HSEsol gives CaCu5-type LaNi5 a lattice constant a of 4.847 Å and a lattice constant c of 4.071 Å. Experiment gives it a = 5.008, c = 3.983 Å (diffraction).

HSEsol gives cubic BP a lattice constant a of 4.507 Å. Experimentally, it has a = 4.54 Å (zincblende, 298 K).

LAK gives V2CAs MAX phase a formation energy of -0.47 eV/atom.

PBE+D3 gives Ti3O5(OH)2 (#12) a volume of 11.6 Å³/atom. As measured, it has a volume of 11.31 Å³/atom (300 K, diffraction).

DFT-HSE06 gives orthorhombic LiGaS2 (on the r2SCAN structure) a calculated band gap of 4.25 eV. Experiment gives it a band gap of 4.15 eV.

AM05 gives α-K2Hg3Sn2S8 a calculated least direct gap of 1.96 eV.

revPBE+D3 predicts that CeN (Fm-3m) has a spin moment of Ce of 0.18 μB.

HSE06+D3 predicts that NaCrSi2O6 (C2/c) has a calculated band gap of 4.95 eV.

revTPSS, Reuss's bound, as under hydrostatic pressure gives rhodochrosite (MnCO3) a bulk modulus of 96 GPa. In the lab, it shows a bulk modulus of 107 GPa (calcite structure, powder, 300 K, high-pressure energy-dispersive XRD).

rVV10 gives Ba2V4Te3O18 (C2/c) a formation energy of -2.25 eV/atom.

PBE+D3 predicts that Sr2CuO2Cl2 (#139) has a formation energy of -2.20 eV/atom.

B3LYP predicts that calomel (HgCl) (on the r2SCAN+rVV10 structure) has a calculated band gap of 3.60 eV. When it is measured, the band gap is 3.5 eV.